crystal	symmetry	case	experiment	theory	remark	result
monoclinic FeAuSb4	P2/m, #10	+3% biaxial strain parallel to (001), zero out-of-plane strain	-	WC	-	electronic DOS in a window of about ±0.2 eV centered on the Fermi energy 0.691 states/eV per atom; elastic strain energy 26.05 meV/atom; mean biaxial stress (tension positive) 5.555 GPa
tetragonal Pt8Sn	I4/mmm, #139	(110) plane strained biaxially by -1.6%	-	DFT (PBEsol)	-	electronic DOS in a window of about ±0.2 eV centered on the Fermi energy 0.985 states/eV per atom; elastic strain energy 6.486 meV/atom; mean biaxial stress (tension positive) -4.096 GPa
tetragonal FeCo2Al4	I4/mmm, #139	-	-	r2SCAN-L	-	volume 12.9 Å3/atom
Ta2CSeTe	P3m1	-	-	rev-vdW-DF2	without LO-TO splitting	maximum zone-center phonon frequency (no LO-TO splitting) 583 cm-1
cubic Ni2CoPb	F-43m, #216	in the Ni2CoSn lattice	-	DFT (PBEsol)	-	⟨d_NN⟩ 2.528 Å; average distance from the Pb site to its 8 nearest neighbors 2.528 Å
orthorhombic Nb2AlGa	Fdd2, #43	-	-	DFT (PBEsol)	-	volume 16.4 Å3/atom
tetragonal Y2BiO2	I4/mmm, #139	+3.6% [100] uniaxial strain, lateral dimensions fixed	-	DFT-LDA	doubtful	elastic strain energy 10.50 meV/atom
NaRuFeP2	F222	I-4m2 order	-	LAK	-	electronic DOS in a window of about ±0.4 eV centered on the Fermi energy 0.517 states/eV per atom
HgMg2S2Te	P3m1	-	-	r2SCAN meta-GGA	-	volume 26.9 Å3/atom
monoclinic CdSnBe2Te4	C2, #5	-	-	PET-MAD-S 1.6 (machine-learned potential)	-	G_H 14.77 GPa; isotropic Young's modulus in the Voigt–Reuss–Hill (VRH) scheme 38.71 GPa; Poisson's ratio from the Hill-averaged bulk and shear moduli 0.311; longitudinal acoustic velocity (polycrystalline average) 3.142 km/s; transverse acoustic velocity v_T in polycrystalline form 1.647 km/s; Debye temperature Θ_D from the average sound velocity 178.6 K
cubic CSe2 (carbon diselenide)	Pa-3, #205	at 1.5 GPa	-	rVV10	-	calculated direct gap E_g,dir 2.027 eV
orthorhombic Cu3AsS4	Fmm2, #42	-	Cu3AsS4 (Pmn21): volume = 18.37 Å³/atom (diffraction)	DFT (PBEsol)	doubtful: it relaxed to a cell whose proportions differ from the given one's by over 8%	volume 17.8 Å3/atom